Measurements on BiSbTeSe2 (alloy, R-3m) find a band gap of 0.16 eV (300 K, onset of infrared transmittance). Calculations on BiSbTeSe2 (space group R3m) with HSE06 yield a calculated smallest direct band-gap energy Eg,dir of 0.58 eV.

Calculations on Ag2VO6As (space group No. 2) with HSE06 yield a calculated smallest direct band-gap energy Eg,dir of 2.96 eV and a calculated band gap with SOC of 2.88 eV.

With HSE06, we obtain for MgB7 (space group Imma) a calculated smallest direct band-gap energy Eg,dir of 2.47 eV.

Calculations on Sn2ZnMgO6 (space group No. 146) with HSE06 yield a calculated smallest direct band-gap energy Eg,dir of 3.74 eV and a calculated band gap with SOC of 3.59 eV.

Calculations on Mg3ZnS4 (space group P-43m) with r2SCANh yield a calculated smallest direct band-gap energy Eg,dir of 4.21 eV, a ρ of 2.53 g/cm³ and an E_hull (compound itself excluded from the hull) of 35 meV per atom.

In experiments on CdGeP2 (I-42d), the band gap is 1.8 eV. Calculations on cadmium germanium phosphide chalcopyrite with HSE06 yield a calculated smallest direct band-gap energy Eg,dir of 1.59 eV.

With HSE06, we obtain for AlGaAsP (space group No. 24) a calculated smallest direct band-gap energy Eg,dir of 2.21 eV.

Calculations on Zr2HfN4 (space group No. 62) with HSE06 yield a calculated smallest direct band-gap energy Eg,dir of 0.84 eV.

With HSE06, we obtain for Li8NbO6 (space group P-1) a calculated smallest direct band-gap energy Eg,dir of 2.03 eV and a calculated band gap with SOC of 1.95 eV.

Calculations on Sr2BaO3 (space group No. 164) with HSE06 yield a calculated smallest direct band-gap energy Eg,dir of 4.17 eV, a ρ of 5.42 g/cm³ and an E_hull (compound itself excluded from the hull) of 20 meV per atom.

With HSE06, we obtain for Ga2Sr2O5 (space group No. 61) a calculated smallest direct band-gap energy Eg,dir of 4.83 eV, a ρ of 5.05 g/cm³ and an E_hull (compound itself excluded from the hull) of 8 meV per atom.

Calculations on PrH2I (space group No. 166) with HSE06 (remark: 4f levels left out) yield a calculated smallest direct band-gap energy Eg,dir of 2.69 eV and a calculated band gap with SOC of 2.40 eV.

With HSE06, we obtain for SrIn2P2 (space group P63/mmc) a calculated smallest direct band-gap energy Eg,dir of 0.97 eV, a calculated band gap with SOC of 0.96 eV, a ρ of 4.79 g/cm³ and an E_hull (compound itself excluded from the hull) of -61 meV per atom.

With HSE06, we obtain for CrO(PO4) (space group P4/n) a calculated smallest direct band-gap energy Eg,dir of 3.41 eV.

Calculations on Nd2HgO4 (space group C2/m) with HSE06 (remark: 4f levels left out) yield a calculated smallest direct band-gap energy Eg,dir of 3.85 eV.

Calculations on Rb3As2Cl9 (space group Pnma) with HSE06 yield a calculated smallest direct band-gap energy Eg,dir of 3.19 eV.